First-principles data

| Crystal | Space group | System | Functional | Remark | Result | observed |
|---|---|---|---|---|---|---|
| tetragonal HfO6Sr2Ti | P4/mmm, no. 123 | at 8 GPa | DFT-LDA | - | CBM effective mass 0.55 m_e | - |
| trigonal MoSTe3W | P3m1, no. 156 | -1% uniaxial strain along [1-100] | rVV10 | - | calculated Eg 0.40 eV | - |
| CsCl-type cobalt monosilicide | - | at 1.5 GPa | WC | - | density of states within about 0.2 eV of the Fermi energy 0.891 states/eV per atom; average Fermi velocity 2.596 10⁵ m/s; spin polarization near EF -53.18 %; maximum site-projected spin moment 0.466 μ_B | - |
| rhombohedral Al2BNdO6 | R32, no. 155 | - | DFT (PBEsol) | not the ground state | magnetization M 0.30 Bohr magnetons per atom | - |
| SrTiO3 | Imma | - | DFT (PBE) | - | CBM effective mass 0.61 m_e | SrTiO3 (Pm-3m): electron mass 1.5 mₑ (a cyclotron mass, at a low temperature, by quantum oscillations, on electron-doped single crystals) |
| Cu2SiO3 | Cmc21 | - | SevenNet-l3i5 (machine-learned potential) | - | cell volume per atom 12.6 Å³ per atom | - |
| ZnSiSe3 | Cm | at 2 GPa | optB88-vdW | - | CBM effective mass 0.91 m_e | - |
| tetragonal Cl2MnS4Sc2 | I4/mmm, no. 139 | +1.5% shear strain between [110] and [001] | DFT-LDA | - | density of states within about 0.2 eV of the Fermi energy 0.512 states/eV per atom; maximum site-projected spin moment 3.641 μ_B; elastic strain energy -6.436 meV/atom; shear stress component -0.155 GPa | - |